| formula | space group | case | method | remark | result | experimental value |
|---|---|---|---|---|---|---|
| orthorhombic SnSe | Pnma | 2D sheet, 4-layer | HSE06@PBE | - | computed energy gap 1.18 eV | SnSe (alpha phase, Pnma): band gap = 1.4 eV (few layers, film, 6 layers, 4.2 K, scanning tunneling spectroscopy) |
| AuCo3Sn4 | P2/m | - | PBE | doubtful: it includes the strain energy of another functional's geometry | E_form -0.04 eV/atom | - |
| GaAlP2 | R3m | - | GFN1-xTB (tight binding) | - | volume 21.9 Å³ per atom | - |
| CdHgZnS3(11-20) | P3m1 | 8.0 Å thick layer | HSE06@PBE | - | computed energy gap 2.43 eV | - |
| ordered Ga3Al6P1.5As6.5Si | P31m | middle one of the dopant pairs | PBE | doubtful: the moment doesn't fit the electron count, so bands are partly filled on this k-mesh | net magnetic moment of the simulation cell (spin only) 0.776 μB; highest spin magnetic moment among all atomic sites 0.043 μB | - |
| ordered PdGe0.5Si0.5 | Pmn2_1 | - | PBEsol | - | a-axis length 3.474 Å; b lattice parameter 5.689 Å; c 6.156 Å; ρ_calc 8.559 g/cm^3; average nearest-neighbour interatomic distance 2.462 Å; min. internuclear distance 2.425 Å | - |
| rutile-type RhO2 | - | Rh-site In, 1/8 substitution | r2SCAN | - | electronic density of states near the Fermi level (within about 0.4 eV) 0.567 states/eV per atom | - |
| Bi6Te5SSe3 | - | sheet | PBEsol | doubtful: the cell and its end members may not have kept one structure | alloy formation energy referenced to the corresponding Bi2Te2Se and Bi2S2Se sheets 11.93 meV atom⁻¹ | - |
| hexagonal close-packed Ag(10-10) | - | 9.9 Å thick layer | PBEsol | - | E_vac − E_F 4.54 eV | Ag (Fm-3m): work function = 4.3 eV (approximate) |
| rhombohedral In2O3 | - | neutral O-site vacancy, supercell size: 30 atoms, chemical potential limit: O-rich | LDA | doubtful: it includes the strain energy of another functional's geometry | formation enthalpy 4.29 eV | - |
| C | I4_1/amd | substitutional N dopant, -1% (001) epitaxial strain, dopant fraction 1/32 | MACE-MPA-0 (machine-learned potential) | - | substitutional energy 1.12 eV | - |
| anti-NiAs-type NbN | - | - | PBE | - | a-axis length 2.983 Å; c 5.561 Å | a = 2.968, c = 5.535 Å (δ (NbN II), hexagonal, X-ray powder diffraction) |
| PdTaNbS6 | Cm | - | r2SCAN+rVV10 | - | computed energy gap 0.00 eV | - |
| BAs | P6_3/mmc | 2D sheet, 3-layer | rev-vdW-DF2 | - | average nearest-neighbour interatomic distance 1.956 Å; avg. interlayer spacing 3.697 Å | - |
| CuPt-ordered GaAs0.5Sb0.5(11-20) | R3m | 6.2 Å thick layer | PBEsol | - | computed energy gap 0.00 eV | bulk GaAs0.5Sb0.5 (alloy, F-43m): band gap = 0.81 eV |
| AuInTe2(11-20) | R3m | 6.9 Å thick layer | PBE | - | conduction band minimum below the vacuum level 4.35 eV | - |